Calculated properties

We ran MEAM (force field) on FeCo5Ni12 (Cmmm) and found that its average volume per atom is 11 Å³ per atom.
When SrPb2F6 (Immm, #71) is calculated with SevenNet-l3i5+D3(BJ) (machine-learned potential), the average volume per atom is 17 Å³ per atom.
When Zr2Al3 (Fdd2, #43) is calculated with r2SCAN, the average volume per atom is 19 Å³ per atom.
When MgWO4 (C2/c, #15) is calculated with PET-OMat-S+D3(BJ) (machine-learned potential), the average volume per atom is 12 Å³ per atom. In the lab, MgWO4 (P2/c) shows a volume of 11.00 Å³/atom (diffraction).
We ran PET-MAD-S 1.6 (machine-learned potential) on Ti2Mo2C3 (P-1, #2) and found that its average volume per atom is 12 Å³ per atom.
When LuNiAl2 (Cmcm, #63) is calculated with SevenNet-l3i5 (machine-learned potential), the average volume per atom is 17 Å³ per atom.
When Fe3Co3Ni (Fmm2, #42) is calculated with r2SCAN, the average volume per atom is 11 Å³ per atom.
We ran PBEsol on Hf5Fe4Al (P4/mmm, #123) and found that its average volume per atom is 16 Å³ per atom.
We ran HSE06 on RbMg4As3 (P4/mmm, #123) and found that its average volume per atom is 26 Å³ per atom.
We ran PET-OMAD-S (machine-learned potential) on Ir2Sb2SeS (P21) and found that its average volume per atom is 19 Å³ per atom.
We ran PBEsol on Rh3Cu4Ni (Cmmm, #65) and found that its average volume per atom is 12 Å³ per atom.
When IrRh2Pt12 (I4/m, #87) is calculated with r2SCAN, the average volume per atom is 15 Å³ per atom.
We ran r2SCAN on SrNiGe2 (R-3m, #166) and found that its average volume per atom is 20 Å³ per atom.
When Ca3Ag3As2P (P-62m, #189) is calculated with LDA, the average volume per atom is 20 Å³ per atom.
We ran HSE06 on β-KBH4 and found that its average volume per atom is 12 Å³ per atom. Measurements on it find a volume of 12.01 Å³/atom (diffraction).
When Ca2MnRe3O16 (Cm) is calculated with r²SCAN+D3(BJ), the average volume per atom is 15 Å³ per atom.
We ran WC on KScTeS (C2/m, #12) and found that its average volume per atom is 27 Å³ per atom.
We ran WC on Mg2Sn3O8 (C2/m, #12) and found that its average volume per atom is 13 Å³ per atom.
When ordered Sc2Hf1.5Ti0.5Ir3 (Cm, #8) is calculated with PET-MAD-S 1.6 (machine-learned potential), the average volume per atom is 19 Å³ per atom.
When ordered SbSe1.5S0.5 (Cm, #8) is calculated with r²SCAN+D3(BJ), the average volume per atom is 27 Å³ per atom.
When BeZn2SSe2 (Imm2, #44) is calculated with PBEsol, the average volume per atom is 19 Å³ per atom.
When Hf3Rh2PdGaAl2 (Amm2) is calculated with r2SCAN, the average volume per atom is 17 Å³ per atom.
When GdInO3 (Pnma, #62) is calculated with r2SCAN, the average volume per atom is 13 Å³ per atom. In experiments on GdInO3 (P63cm), the volume is 14.27 Å³/atom (273 K, diffraction).
We ran MS-PBEl on Cd2Sn2PSb3 (C2) and found that its average volume per atom is 33 Å³ per atom.
When ZnSe (Cmc21, #36) is calculated with PBE0, the average volume per atom is 23 Å³ per atom. Experimentally, ZnSe (F-43m) has a volume of 22.76 Å³/atom (diffraction).
We ran PBEsol on RhCu5 (C2/m, #12) and found that its average volume per atom is 12 Å³ per atom.
We ran r²SCAN+rVV10 on NbNiGe (Pnma) and found that its average volume per atom is 14 Å³ per atom.
When Ag2IrCu21 (P2/m, #10) is calculated with HSE06, the average volume per atom is 13 Å³ per atom.
When Zr3Sn (Pmmn, #59) is calculated with PBEsol, the average volume per atom is 22 Å³ per atom. In experiments on Zr3Sn (Pm-3n), the volume is 22.31 Å³/atom (diffraction).
We ran r2SCAN on Cs2PdH4 (P42/mnm, #136) and found that its average volume per atom is 24 Å³ per atom.
When CuAlGe (F-43m, #216) is calculated with r²SCAN+D3(BJ)-ATM+SOC, the average volume per atom is 16 Å³ per atom.
We ran MACE-MPA-0 (machine-learned potential) on MnFe2Ni (P3m1, #156) and found that its average volume per atom is 11 Å³ per atom.